ordered Zr$_{0.5}$Ti$_{0.5}$O$_{2}$ (Pmma, no. 51) / MACE-MPA-0 (machine-learned potential) / ΔE$_{f}$: -3.33 eV/atom [expt.: ZrTiO4 (orthorhombic alpha-PbO2 type, disordered, Pbcn): formation enthalpy = -2015 kJ/mol, or -3.481 eV/atom (powder, 298 K, oxide-melt solution calorimetry with tabulated oxide enthalpies)]
ordered Mg$_{0.5}$Cd$_{0.5}$O (Pm, no. 6) / MACE-MPA-0 (machine-learned potential) / B$_{0}$: 94 GPa
ordered Ga$_{0.75}$Al$_{0.25}$P$_{0.5}$As$_{0.5}$(010) slab (Cm, no. 8), thickness t = 7.9 Å / revPBE (remark: doubtful: it includes the strain energy of another functional's geometry) / specific surface energy: 0.56 J/m^2
hexagonal close-packed nickel(0001) slab, thickness t = 15.9 Å / DFT-LDA / average nearest-neighbor distance: 2.412 angstrom / film thickness (nucleus to nucleus): 13.86 angstrom / minimum distance between any two atoms: 2.406 angstrom
cesium hexachlorotellurate(IV) (Fm$\bar{3}$m, no. 225) / DFT (PBEsol) / computed electronic band gap: 2.30 eV [expt.: optical gap = 2.51 eV (powder, optical absorption edge)]
Zr$_{2}$TiPdSi$_{4}$ (Pm, no. 6) / rSCAN / density of electronic states g(E) within roughly 0.4 eV on either side of the Fermi level: 0.522 states/eV per atom
Sn$_{2}$GeSe$_{6}$ (C2/m, no. 12) / PBE+D3(BJ) / ΔE$_{f}$: -0.28 eV/atom
NiAs-type SnCu (P63/mmc), neutral Cu vacancy, 32-atom cell / r2SCAN meta-GGA / mean outward NN displacement Δr around the defect: -0.061 angstrom / displacement d$_{max}$ of the most displaced host atom: 0.075 angstrom
Pd$_{2}$PtCo$_{3}$O$_{6}$(100) slab (C2/m, no. 12), thickness t = 12.7 Å / optB88-vdW / WF: 5.50 eV
ordered Si$_{1.5}$Ge$_{1.5}$N$_{4}$ (R$\bar{3}$m, no. 166) / DFT-LDA / hole eff. mass (directional harmonic avg.): 0.661 mₑ / maximum zone-centre phonon frequency ω$_{max}$ of the modelled cell: 892.9 1/cm
Ni$_{2}$AlAs(010) slab (Pmn2$_{1}$, no. 31), thickness t = 10.8 Å / DFT-LDA / WF: 4.11 eV
indium monoarsenide, (110)-cut slab, thickness ≈ 13 Å, Sb substituted for the outermost As / DFT (PBE) / computed electronic band gap: 0.26 eV
sodium magnesium trifluoride(100) slab (Pnma, no. 62), thickness t = 5.5 Å / DFT (PBEsol) / CBM depth below vacuum: 1.93 eV
ordered SnS$_{0.4}$Se$_{0.6}$(11$\bar{2}$0) slab (R$\bar{3}$m, no. 166), thickness t = 4.2 Å / SevenNet-0 (machine-learned potential) / specific surface energy: 0.10 J/m^2
Hf$_{2}$ZrSnSe$_{8}$, 2D form / revPBE / WF: 5.87 eV
La$_{3}$YO$_{4}$I$_{4}$ (I4mm, no. 107) / PBE+D3(BJ) / mass density: 5.927 g/cm3 / average nearest-neighbor distance: 2.675 angstrom / lattice parameter along the a axis: 5.774 angstrom / c-axis lattice parameter: 18.11 angstrom / average bond length from La to its 4 closest atoms: 2.385 angstrom / average bond length from Y to its 4 closest atoms: 2.252 angstrom
indium monoantimonide (Pa$\bar{3}$, no. 205) / PET-OMat-S (machine-learned potential) / atomic volume: 33.0 Å3/atom [expt.: InSb (F-43m): volume = 33.98 Å³/atom (diffraction)]
Ti$_{2}$AlN MAX phase / r2SCAN meta-GGA / lattice parameter along the a axis: 2.979 angstrom / c-axis lattice parameter: 13.63 angstrom [expt.: a = 2.98, c = 13.61 Å (MAX phase)]
Ta3SeS3 (Cm) / DFT (PBE) / atomic volume: 18.3 Å3/atom
fluorite-type cobalt disilicide (Fm$\bar{3}$m, no. 225), Si-site As, substituted fraction x = 1/16 / DFT (PBE) / substitution energy: 0.77 eV
SnGeSi (P3m1), (11-20) surface, 8.3 Å film, hydrogen-capped / DFT (PBEsol) / IP: 4.53 eV
CoCu(11$\bar{2}$0) slab (P$\bar{6}$m2, no. 187), thickness t = 4.9 Å / DFT (PBEsol) / WF: 4.58 eV
Co$_{2}$CuAu$_{3}$In$_{6}$ (P2/m, no. 10) / DFT (PBEsol) / atomic volume: 20.0 Å3/atom
CoNiAl$_{2}$(100) slab (P2$_{1}$, no. 4), thickness t = 13.7 Å / r2SCAN meta-GGA / density of electronic states g(E) within roughly 0.2 eV on either side of the Fermi level: 0.616 states/eV per atom